Simulation summary

## hexagonal Hf2GeN in P6_3/mmc, +1.2% (0001) biaxial strain
PBEsol results
DOS within ~0.2 eV of E_F: 0.358 states/eV per atom
average in-plane normal stress (+ tensile, − compressive): 2.362 GPa

## tetragonal AgPdLu2 in P4/mmm, at the lattice parameters of Sc2PdAg
MACE-MPA-0 (machine-learned potential) results
lowest zone-centre optic mode frequency (negative when imaginary): 64.64 cm^-1

## rhombohedral Bi6Pt5Ca in R32
PET-OMat-S (machine-learned potential) results
volume per atom: 25.1 A^3/atom

## rocksalt thorium mononitride
r²SCAN results
volume per atom: 17.3 A^3/atom
measured: volume = 17.01 Å³/atom (diffraction)

## hcp cobalt, uniaxial [1-100] strain of +2%
EAM (force field) results
strain energy: 3.047 meV per atom
σ (uniaxial, tension positive): 4.324 GPa

## HfNbAg in P4/nmm
LDA results
remark: doubtful: it includes the strain energy of another functional's geometry
formation enthalpy: -0.10 eV atom⁻¹

## tetragonal InFe2Y3 in P4/mmm
PBEsol results
remark: without LO-TO splitting
highest-frequency Γ mode without LO–TO splitting: 182 cm^-1

## tetragonal In5P4As in I-4m2
GFN1-xTB (tight binding) results
G_VRH: 22.38 GPa
Young's modulus (Voigt–Reuss–Hill average): 60.18 GPa
second-order elastic constant C11: 100.1 GPa
second-order elastic constant C12: 39.63 GPa
second-order elastic constant C13: 53.97 GPa
second-order elastic constant C33: 85.44 GPa

## rhombohedral Ga5N3P2 in R3m
PET-OMat-S (machine-learned potential) results
volume per atom: 15.1 A^3/atom

## trigonal zinc sulfide (ZnS) in P3m1, -1.5% (10-10) biaxial strain
HSE06 results
calculated lowest direct band-gap energy E_dir: 3.368 eV
strain energy: 3.854 meV per atom
average in-plane normal stress (+ tensile, − compressive): -2.077 GPa
measured: ZnS (sphalerite, F-43m): band gap = 3.8 eV (p-type)

## ferroelectric sodium nitrite
PBEsol results
volume per atom: 13.3 A^3/atom
measured: volume = 13.92 Å³/atom (diffraction)

## hexagonal CuLa2Si3 in P-6m2
PBEsol results
basal-plane resistivity due to electron-phonon scattering at room temperature: 29.67 μΩ-cm
ρ_c (phonon-limited, 300 K): 228.3 μΩ-cm
electron MFP at room temperature: 4.609 nm

## LaCdAsO in P4/nmm
rMGGAC results
harmonic average of the effective mass of holes over crystal directions: 0.420 m_0

## tetragonal Cu2ScYO2Te2 in P4mm
SevenNet-0+D3(BJ) (machine-learned potential) results
remark: without LO-TO splitting
highest-frequency Γ mode without LO–TO splitting: 458 cm^-1

## tetragonal Lu2NBi in P4/nmm
LDA results
formation enthalpy: -1.43 eV atom⁻¹

## trigonal HgSnS2 in P3m1
HSE06 results
a: 3.656 angstrom
cell length c: 10.54 angstrom
density: 5.218 g cm⁻³
average nearest-neighbor distance: 2.836 angstrom
min. Sn–1NN distance: 2.563 angstrom
longest Sn–X distance (X = first-shell neighbor): 2.563 angstrom

## pseudobrookite magnesium dititanate
PBEsol results
lowest zone-centre optic mode frequency (negative when imaginary): 115.5 cm^-1
average lattice thermal conductivity at room temperature: 8.710 W/m·K
isotopically pure lattice thermal conductivity κ_pure at room temperature, averaged over x, y and z: 8.743 W/m·K

## orthorhombic Al2TiHf in Cmmm
PBEsol+DMFT results
maximum dynamically screened moment of a d shell in the paramagnetic state: 0.310 Bohr magnetons
instantaneous d-shell moment (maximum over sites): 1.641 Bohr magnetons
quasiparticle mass enhancement: 1.185

## orthorhombic NiSc2As in Amm2, -1% (001) biaxial strain
SCAN+rVV10 results
volume per atom: 17.2 A^3/atom

## CsCl-type RuTi
r²SCAN results
DOS within ~0.2 eV of E_F: 0.224 states/eV per atom
⟨v_F⟩: 7.487 10⁵ m/s

## ZrGaAl2 in I4/mmm
PET-OMat-S (machine-learned potential) results
volume per atom: 17.7 A^3/atom

## tetragonal barium tungstate
r²SCAN results
formation enthalpy: -2.88 eV atom⁻¹
measured: formation enthalpy = -402 kcal/mol (298 K)

## CsLuGaF7 in Amm2
SOGGA results
remark: doubtful
harmonic average of the effective mass of holes over crystal directions: 3.913 m_0

## orthorhombic GaNi4La in Cmmm
r²SCAN results
formation enthalpy: -0.41 eV atom⁻¹